Ba1 Cu1 Dy1 Te3 (#63) by DFT-r2SCAN => formation energy -1.48 eV/atom
GdTiO3 (Pnma), (100) surface by r2SCAN+rVV10 => ionization energy 3.18 eV
Hg1 In3 Ir1 (#221) by the Boltzmann equation for a metal (on r2SCAN's electron-phonon coupling, with PBEsol's spin-orbit correction) => mean free path of electrons at 300 K in r2SCAN, with any correction for spin-orbit coupling 9.2 nm, phonon-limited resistivity at 300 K 60.23 μΩ cm, resistivity at 300 K of a square wire 8 nm wide in r2SCAN, with any correction for spin-orbit coupling 104.8 μΩ cm, Drude lifetime of the electrons at 300 K in r2SCAN, with any correction for spin-orbit coupling 12.4 fs, ratio of the highest to the lowest resistivity by direction in r2SCAN, with any correction for spin-orbit coupling 1.00, phonon-limited resistivity at 300 K along the best direction in r2SCAN, with any correction for spin-orbit coupling 60.23 μΩ cm
Au1 K3 S2 (#167), (01$\bar{1}$2) surface by DFT-r2SCAN => surface energy 0.33 J/m2
La1 O12 Sc4 Y3 (#6) by DFT-HSE06 => lattice thermal conductivity in its best direction at 300 K by the Boltzmann equation in HSE06 2.94 W/(m K)
As1 K1 Zn1 (#194) by DFT-r2SCAN => volume 26.2 Å³/atom; vs expt.: volume 26.43 Å³/atom (diffraction)
Al2SiTe (I-42d) by AMSET without the carriers' screening of phonons (r2SCAN's bands fitted to HSE06's, with spin-orbit coupling) => mobility of electrons at 600 K by AMSET 81 cm²/(V s), peak power factor with electrons at 600 K by AMSET 28.5 μW/(cm K²), Seebeck coefficient with 10¹⁹ electrons per cm³ at 600 K by AMSET -380 μV/K, peak figure of merit with electrons at 600 K for an assumed lattice 0.98, mobility of electrons at 600 K by AMSET along the second-best axis 93 cm²/(V s), rate at which polar phonons scatter electrons in the pure crystal at 600 K 44.0 per ps
Dy3 Ga1 S6 (#36) by r2SCAN+rVV10 => formation energy -2.04 eV/atom
Ba4 O1 Zn1 (#71), (010) surface by DFT-r2SCAN => surface energy 0.28 J/m2
Y3IrGa3 (C2/m) by DFT-r2SCAN => bulk modulus 86 GPa
Si1 Ta1 Zr1 (#62) by DFT-r2SCAN => bulk modulus 171 GPa
Li1 Nd1 O6 Ti2 (#26) by DFT-HSE06 (remark: 4f levels left out) => calculated band gap 4.69 eV
Mn1 Mo1 O6 Sr2 (#139) by DFT-r2SCAN => reflectance at 58.4 nm by TDDFT 6.76 %, reflectance at 30.4 nm by TDDFT 1.73 %, depth of absorption at 58.4 nm by TDDFT 8.3 nm, depth of absorption at 30.4 nm by TDDFT 11.5 nm
tantalum monoboride (#63) by DFT-r2SCAN => formation energy -0.89 eV/atom
CdGa2SnAs4 (I-42m) by r2SCAN+rVV10 => lattice thermal conductivity in its best direction at 300 K by the Boltzmann equation in r2SCAN 12.26 W/(m K)
pyrochlore Lu2Ge2O7 (Fd-3m), temperature: 300 by r2SCAN+U => lattice thermal conductivity along c at 300 K by the Boltzmann equation in r2SCAN+U 4.17 W/(m K)